Simulation summary

- Zr2Rh3Cu4 (C2/m): r²SCAN intraband plasma frequency 3.33 eV, rms electron group velocity at E_F 3.31 ×10⁵ m/s, bulk resistivity × electron mean free path 16.3 ×10⁻¹⁶ Ω m², ω_p,min 3.22 eV, largest principal plasma frequency 3.47 eV, electrical resistivity times electron mean free path (ρ·λ) for transport along the best axis 15.9 ×10⁻¹⁶ Ω m²
- Sc5Sb2Te2 (Cmce): r²SCAN density of states at the Fermi level 0.82 per eV per atom
- AgRhIO6 (P-31c): r²SCAN EFG tensor eigenvalue V_zz for Ag -1.02 ×10²¹ V/m², Ag-site field-gradient asymmetry parameter 0.00, EFG tensor eigenvalue V_zz for Rh -6.14 ×10²¹ V/m², Rh-site field-gradient asymmetry parameter 0.00, EFG tensor eigenvalue V_zz for I 7.60 ×10²¹ V/m², I-site field-gradient asymmetry parameter 0.00
- ScZr2Ru5Si2 (P4/mbm): r²SCAN density of states at the Fermi level 0.32 per eV per atom
- Zr4GeC3 (P63/mmc): r²SCAN nearest-neighbour Zr–C distance 2.27 Å, nearest-neighbour Zr–Ge distance 2.89 Å
- Li6Sr3Pb5 (Immm): r²SCAN nearest-neighbour Li–Pb distance 2.86 Å, nearest-neighbour Li–Sr distance 3.41 Å
- Nb5Ga3 (I4/mcm): r²SCAN mean atomic volume 16.9 Å³/atom [experiment: volume 16.78 Å³/atom (diffraction)]
- ZrMn3Pd12 (P4/mmm): r²SCAN nearest-neighbour Mn–Pd distance 2.74 Å, d_NN(Pd–Pd) 2.75 Å, nearest-neighbour Zr–Pd distance 2.78 Å
- Ti2V2In (I4/mmm): r²SCAN occupation n_5p per In atom 2.6, occupied In 5p band center relative to the Fermi level -2.84 eV
- Mg3Ga2 (P4/mbm): r²SCAN volume-normalised absorption cross-section of a small spherical particle in water over 400–700 nm 9.9 μm²/μm³, volume-normalised absorption cross-section of a small spherical particle in water over 700–1350 nm 1.9 μm²/μm³
- AgPS4 (P-1): r2SCAN+rVV10 45 component of the elastic stiffness tensor in Voigt notation -13.2 GPa, 46 component of the elastic stiffness tensor in Voigt notation -10.5 GPa, 56 component of the elastic stiffness tensor in Voigt notation 8.9 GPa
- CsGeAt3 (R3m): r2SCAN+rVV10 electron effective mass for density of states calculations 0.48 m_e, effective conduction band density of states (300 K) 8.2e+18 cm⁻³, energy of the next conduction band above the lowest one 0.28 eV, hole effective mass m_h* 0.16 m_e, valence band DOS mass 0.18 m_e, valence-band effective DOS at 300 K 1.9e+18 cm⁻³
- ordered Sr2.5Ca0.5As2 (Immm): r2SCAN+rVV10 11 component of the elastic stiffness tensor in Voigt notation 67.0 GPa, 12 component of the elastic stiffness tensor in Voigt notation 21.5 GPa, 13 component of the elastic stiffness tensor in Voigt notation 21.3 GPa, 22 component of the elastic stiffness tensor in Voigt notation 68.2 GPa, 23 component of the elastic stiffness tensor in Voigt notation 18.0 GPa, 33 component of the elastic stiffness tensor in Voigt notation 67.3 GPa
- Sc4W2Sn3C3 (C2/c): r²SCAN E_f -0.57 eV per atom
- C26H36NiO4P2 (P-1): r2SCAN+rVV10 energy above the convex hull 160 meV/atom, cohesion energy 4.66 eV per atom, ρ 1.40 g/cm3
- ordered Mg0.75Zn0.25O (Cm): r2SCAN with spin–orbit coupling r²SCAN bandgap including SOC 3.21 eV
- Ni(NO3)2 (Pmn21): r2SCAN+U shifted to the HSE06 gap refractive index in the long-wavelength limit 1.65, optical permittivity ε_opt 2.74, refractive index n (λ = 589 nm) 1.68, long-wavelength Δn 0.088, Δn(589 nm) 0.091, ν_d 32
- C2H8Br3CuNO (P-1): r2SCAN+rVV10 Cu quadrupolar coupling constant C_Q (absolute value) 65.0 MHz, highest nuclear quadrupole resonance frequency of copper 32.7 MHz, EFG tensor eigenvalue V_zz for O -17.2 ×10²¹ V/m², O-site field-gradient asymmetry parameter 0.82, O quadrupolar coupling constant C_Q (absolute value) 10.6 MHz, highest nuclear quadrupole resonance frequency of oxygen 2.90 MHz
- K2CdI2Br2 (Ama2): r2SCAN+rVV10 average K Bader charge 0.85 e, average Cd Bader charge 0.90 e, average I Bader charge -0.61 e, average Br Bader charge -0.69 e
- Sr2ScInSe5 (Cmc21): r2SCAN+rVV10 EFG tensor eigenvalue V_zz for Sc 0.81 ×10²¹ V/m², Sc-site field-gradient asymmetry parameter 0.03, Sc quadrupolar coupling constant C_Q (absolute value) 4.33 MHz, highest nuclear quadrupole resonance frequency of scandium 0.929 MHz, EFG tensor eigenvalue V_zz for In 12.3 ×10²¹ V/m², In-site field-gradient asymmetry parameter 0.77
- MgSn (C2/m): r²SCAN real part of the dielectric function at 633 nm -3.0, Im(ε) at 633 nm 26
- monoclinic PrAl3(BO3)4: r²SCAN electron m* at 3° relative to the c axis 0.94 m_e, m_e* along b 2.8 m_e, effective mass of electrons at an angle of 3° to the normal of the (100) plane 7.2 m_e
- Mg2PdZnGa (P21/m): r²SCAN Im ε_inter at ħω = 3 eV 13, Im ε_inter at ħω = 5 eV 3.9
- Ge3As2Se6 (R-3m): r2SCAN+rVV10 band-gap shift per unit pressure -27.0 meV/GPa, theoretical volume deformation potential of the band gap a_V 1.20 eV, theoretical direct-gap volume deformation potential a_V 1.17 eV, bulk modulus (K) 44.5 GPa
- Ca3Tm2UN6 (C2/m): r²SCAN occupation n_2p per N atom 4.3, N 2p-band center vs. VBM (occupied states) -1.33 eV
- CaV4O8 (C2/m): r2SCAN+U average Ca Bader charge 1.66 e, average V Bader charge 2.05 e, average O Bader charge -1.23 e
- AcNpN2I (P21/m): r2SCAN+rVV10 nearest-neighbour Np–N distance 2.12 Å, nearest-neighbour Ac–N distance 2.46 Å, nearest-neighbour Np–I distance 3.51 Å
- ordered SrTe0.25Se0.75 (P2/c): HSE theoretical minimum vertical gap between the valence and conduction bands 2.78 eV, theoretical band-gap energy (incl. SOC) 2.59 eV, theoretical minimum direct band gap with spin-orbit coupling 2.59 eV
- RbFe2Te3 (Cmcm): r2SCAN+rVV10 electron effective mass for density of states calculations 4.7 m_e, effective conduction band density of states (300 K) 2.5e+20 cm⁻³, energy difference from the first conduction band to the next with the same spin 0.00 eV, hole effective mass m_h* 0.88 m_e, valence band DOS mass 1.4 m_e, valence-band effective DOS at 300 K 4.1e+19 cm⁻³
- La2Zn2Ga (Cmmm): r²SCAN colour parameter L* 81, CIELAB red-green coordinate a* 1, yellowness (b*) -1, C*_ab 1
- Ti3Ta2Mo3 (Immm): r²SCAN optical reflectivity R at 450 nm 54 %, optical reflectivity R at 550 nm 57 %, optical reflectivity R at 633 nm 59 %, optical reflectivity R at 650 nm 59 %
- K2MgGeSe4 (I-42m): r2SCAN+rVV10 m_h* (ab plane) 0.86 m_e, hole effective mass along the c axis 1.6 m_e